Calculated properties

InAl$_4$N$_2$P$_3$ (R3m) ((0001)-plane biaxial strain: -1%) was studied in GW (G₀W₀@r2SCAN), where its calculated lowest direct bandgap equals 0.867 eV.
Cs3SeO4F (I4/mcm) was studied in HSE12s, where its calculated lowest direct bandgap equals 6.556 eV.
Within r2SCAN0, Li$_2$Ta$_2$SeTe$_3$ (P3m1) (under 4 GPa) is found to have a calculated lowest direct bandgap of 2.016 eV.
Within hybrid DFT (HSE06), Mg$_2$GeO$_4$ (I$\bar{4}$2d) ((001)-plane biaxial strain: +1.5%) is found to have a calculated lowest direct bandgap of 5.111 eV, an energy relative to the unstrained structure of 2.177 meV atom⁻¹ and an average in-plane stress (tensile positive) of 2.067 GPa. In experiments on Mg2GeO4 (spinel, Fd-3m), the optical gap is 5.1 eV (film, spectroscopic ellipsometry).
barium copper tin sulfide (BaCu$_2$SnS$_4$) (I222) (under 1 GPa) was studied in hybrid DFT (HSE06), where its calculated lowest direct bandgap equals 2.054 eV. Measurements on BaCu2SnS4 (trigonal, P31) at ambient pressure find a band gap of 1.96 eV.
C4H4I2ZnN2 (C2/c) was studied in HSE06+D3(BJ), where its calculated lowest direct bandgap equals 2.749 eV.
Mg$_2$SbAs$_3$ (Cmc2$_1$) was studied in mTASK, where its calculated lowest direct bandgap equals 1.716 eV.
Within DFT-LDA, Pb5CdSe3Te3 (P3m1) (-3% biaxial strain in the (11-20) plane) is found to have a calculated lowest direct bandgap of 0.450 eV.
BeSc2SiN4 (I-42m) was studied in hybrid DFT (HSE06), where its calculated lowest direct bandgap equals 4.100 eV, its G$_{VRH}$ equals 53.31 GPa, its Young's modulus (Voigt–Reuss–Hill average) equals 144.7 GPa, its elastic stiffness c11 equals 211.4 GPa, its elastic stiffness c12 equals 143.6 GPa and its elastic stiffness c13 equals 137.2 GPa.
Within GW (G₀W₀@HSE06), SrCu2SiS4 (I-42m) is found to have a calculated lowest direct bandgap of 2.726 eV and a median optical transition energy of 7.420 eV. When SrCu2SiS4 (P31) is measured, the smallest direct gap is 3.4 eV (powder, diffuse reflectance).
Within hybrid DFT (HSE06), Li$_3$SbO$_4$ (I4/mmm) (at the lattice parameters of Li$_3$UO$_4$) is found to have a calculated lowest direct bandgap of 3.212 eV.
Sb2S3 (R-3c) (on the lattice of Sb2Se3) was studied in WC, where its calculated lowest direct bandgap equals 1.023 eV. Experimentally, unstrained Sb2S3 (Pnma) has a smallest direct gap of 1.72 eV (single crystal, direct, optical absorption).
Within r2SCAN0, magnesium tin oxide (Mg$_6$SnO$_8$) (Fm$\bar{3}$m) ((001)-plane biaxial strain: +1.5%) is found to have a calculated lowest direct bandgap of 6.614 eV.
Within HSE12, GaAl$_3$N$_2$P$_2$ (P3m1) is found to have a calculated lowest direct bandgap of 0.361 eV.
Hf$_2$N$_2$Se (Immm) was studied in hybrid DFT (HSE06), where its calculated lowest direct bandgap equals 2.901 eV, its median optical transition energy equals 6.466 eV and its ΔE relative to P63/mmc equals 34.08 meV atom⁻¹.
Within hybrid DFT (HSE06), Ge$_6$SSe$_3$Te$_2$ (P3m1) (+3% (0001) biaxial strain, out-of-plane dimension fixed) is found to have a calculated lowest direct bandgap of 1.045 eV, a hole effective mass (harmonic mean over directions) of 0.395 m_e and an average in-plane stress (tensile positive) of 3.381 GPa.